At the r²SCAN+rVV10 level, Ca6Mg2Cd [#189] shows an E_f of -0.10 eV atom⁻¹. According to r2SCAN, hexagonal La2O2S [P-3m1] has an E_f of -3.46 eV atom⁻¹. Measurements on it find a formation enthalpy of -1724 kJ/mol (powder, average of compiled experimental values). According to r²SCAN+rVV10, Ag8BiTe6 [R-3] has an E_f of -0.07 eV atom⁻¹. At the r2SCAN level, α-Sr2Cu(BO3)2 shows an E_f of -2.62 eV atom⁻¹. At the r²SCAN+U level, CuCr2O4 [#141] shows an E_f of -1.92 eV atom⁻¹. As measured, it has a formation enthalpy of -1293.3 kJ/mol (tetragonal, 298 K). According to HSE06+D3, Cu2BeGeSe4 [#82] has an E_f of -0.47 eV atom⁻¹. According to r2SCAN, Co3InSn2 [#191] has an E_f of 0.03 eV atom⁻¹. At the r2SCAN level, Li3Mg4Al2 [P-3m1] shows an E_f of -0.09 eV atom⁻¹. According to r2SCAN, Sc50C25P [#166] (no spin) has an E_f of -0.60 eV atom⁻¹. According to PBEsol, B2 ScIr has an E_f of -1.01 eV atom⁻¹. As measured, it has a formation enthalpy of -180 kJ/mol (give or take 0.031, by direct synthesis calorimetry). At the r2SCAN level, YNiZn [#189] shows an E_f of -0.42 eV atom⁻¹. According to PBEsol, Hf6FeGa2 [P-62m] has an E_f of -0.37 eV atom⁻¹.